Computed values

At the GGA-PBEsol level, Mg1 N2 [I4/mmm] (remark: without LO-TO splitting) shows a top zone-centre optical mode of 1505 cm^-1.
At the PET-OMat-S+D3(BJ) (machine-learned potential) level, Mg3As2 [Pn-3m] (+2.4% biaxial strain in the (001) plane, other dimensions held) (remark: without LO-TO splitting) shows a top zone-centre optical mode of 348 cm^-1.
According to SevenNet-l3i5+D3(BJ) (machine-learned potential), orthorhombic tridymite (SiO2) [C2221] (+1.6% uniaxial strain along [100]) (remark: without LO-TO splitting) has a top zone-centre optical mode of 1219 cm^-1. In experiments on unstrained SiO2 (P42/mnm), the highest zone-centre phonon is 966.2 cm⁻¹ (Raman).
According to GGA-PBE, Cu1 O2 Zn1 [P4/mmm] (remark: without LO-TO splitting) has a top zone-centre optical mode of 433 cm^-1.
According to EAM (force field), ordered W₀.₅Mo₀.₅ [Cmmm] ((010) plane strained biaxially by -2%) (remark: without LO-TO splitting) has a top zone-centre optical mode of 289 cm^-1.
At the PBE+D3 level, a 2D slab of Cu1 Te1 (remark: without LO-TO splitting) shows a top zone-centre optical mode of 193 cm^-1.
According to PBE+D3(BJ), Mg1 N2 Si1 [P3m1] (remark: without LO-TO splitting) has a top zone-centre optical mode of 1043 cm^-1. Experimentally, Mg1 N2 Si1 (wurtzite-derived orthorhombic, Pna21) has a highest zone-centre phonon of 1026 cm⁻¹ (powder, Raman).
At the r²SCAN level, Nb1 O4 Sb1 [Pna2₁] ((001) plane strained biaxially by +1%) (remark: without LO-TO splitting) shows a top zone-centre optical mode of 901 cm^-1.